Computed values

- ordered Ga0.75In0.25P [Cm, no. 8]: PET-OMAD-S (machine-learned potential) volume 21 Å³/atom
- (010) ordered PtGe0.5Si0.5 surface [P21/m, no. 11], film thickness 3.6 Å: PBEsol work function 4.9 eV
- CPbSiTe, Te_Pb^0 center in a sheet, supercell size: 36 atoms, reference: pure elements: MACE-MPA-0 (machine-learned potential) defect formation energy 0.1 eV
- (11-20) rhombohedral lanthanum gallium oxide surface [R-3c, no. 167], film thickness 8.3 Å: revPBE+D3(BJ) electron affinity 3.0 eV
- (11-20) Al2CTe surface [R3m, no. 160], film thickness 5.5 Å: PBEsol calculated smallest direct gap 0.197 eV
- (010) CdMg2O3 surface [Immm, no. 71], film thickness 8.9 Å: PBEsol ionization energy 5.0 eV
- ordered ZnTe0.25S0.25Se0.5 [Cm, no. 8]: PBEsol mean distance from S to its 4 nearest neighbours 2.367 Å, mean distance from Te to its 4 nearest neighbours 2.576 Å
- Pt3Sn [Cmmm], Al substituting for Sn, under -1.5% of biaxial strain in the (110) plane, 1 in 8: PBEsol (remark: doubtful) density of states within about 0.4 eV of the Fermi level 0.334 states/eV per atom
- ordered CdS0.5Se0.5 [Cm, no. 8]: r2SCAN energy of formation -0.8 eV/atom
- (100) BrO2PbSb surface [I4mm, no. 107], film thickness 3.9 Å: RPBE surface energy 0.2 J/m2
- ordered W0.5Mo0.5O3 [Pmn21, no. 31], nanosheet, number of layers: 2: rev-vdW-DF2 hole mass (harmonic mean over directions) 1.203 m_e
- C3NbTaV [P3m1, no. 156]: PBEsol density of states within about 0.4 eV of the Fermi level 0.425 states/eV per atom
- (001) cubic scandium(III) nitride surface, film thickness 6.8 Å: r2SCAN+D3(BJ)-ATM electron affinity 3.1 eV
- (110) fluorite-type Al2Cu surface [Fm-3m, no. 225], film thickness 12.2 Å: PBE+D4 (remark: doubtful) density of states within about 0.2 eV of the Fermi level 0.341 states/eV per atom
- B31 rhodium monogermanide: PBE volume 16 Å³/atom; vs lab value: volume = 15.01 Å³/atom (diffraction)
- C3HfNbTa [Imm2, no. 44], N_C center (site 2 of 3), 6.67% N doping: optB88-vdW density of states within about 0.4 eV of the Fermi level 0.285 states/eV per atom
- MnAlGe (manganese aluminum germanide), slab cut parallel to the (100) plane, thickness ≈ 8 Å, Hf substituted for the outermost Mn: optB86b-vdW density of states within about 0.2 eV of the Fermi level 0.534 states/eV per atom, spin polarisation near the Fermi level -11.33 %, largest spin moment on one atom 2.138 μB
- zinc-blende cadmium(II) sulfide [F-43m, no. 216]: PBEsol (remark: doubtful) static permittivity 10; vs lab value: CdS (P63mc): static permittivity = 8.7 (300 K)
- ZrO2 (zirconium oxide), slab cut parallel to the (100) plane, thickness ≈ 7 Å, Se substituted for the outermost O: PBE calculated smallest direct gap 0.243 eV
- ScAg2Al [Fm-3m], (110) surface, 4.6 Å film: PBE (remark: doubtful: it includes the strain energy of another functional's geometry) surface energy 1.2 J/m2
- NbTe6V2 [C2/m, no. 12]: MACE-MPA-0 (machine-learned potential) shear modulus (Hill average) 14.11 GPa, Young's modulus (Hill average) 35.74 GPa, highest zone-centre vibration of the computed cell 239.2 cm⁻¹
- Al6As8BGa [P3m1, no. 156]: MS2 (remark: doubtful: it includes the strain energy of another functional's geometry) energy of mixing from Al3GaAs4 and Al3BAs4 in the P3m1 structure 10.07 meV/atom
- (101) CuAl2-type chromium diantimonide surface [I4/mcm, no. 140], film thickness 4.3 Å: LDA largest spin moment on one atom 3.548 μB
- SSe5Sn3 [R3, no. 146]: PET-OMat-S+D3(BJ) (machine-learned potential) lowest optical phonon at the zone centre (negative if imaginary) 62.54 cm⁻¹
- (010) As2CdRbY surface [Cmc21, no. 36], film thickness 7.5 Å: PBE (remark: doubtful: it includes the strain energy of another functional's geometry) surface energy 0.8 J/m2
- ordered Hf0.25Zr0.25Ti0.5S2 [P3m1, no. 156]: PBE+D3(BJ) lattice constant a 3.503 Å, lattice constant c 22.45 Å
- (11-20) KS2Ti surface [R-3m, no. 166], film thickness 5.5 Å: PBEsol work function 3.2 eV
- Ge3Si2Sn [P3m1, no. 156]: PET-OMAD-S (machine-learned potential) elastic constant C44 26.53 GPa
- ordered Mg0.5Zn0.5SiO3 [R3, no. 146]: PBE static permittivity 12
- AlB2-type HfB2 [P6/mmm], (11-20) surface, 7.8 Å film: PBEsol surface energy 4.0 J/m2
- NiPd, slab cut parallel to the (100) plane, ~13 Å slab cut parallel to {111} of the cubic parent structure, with Pt occupying the outermost Pd sites: vdW-DF-C09 work function 5.4 eV
- In3PAs2 [Pmm2], Se substituting for P, 1 in 4: SevenNet-0+D3(BJ) (machine-learned potential) substitution energy -0.5 eV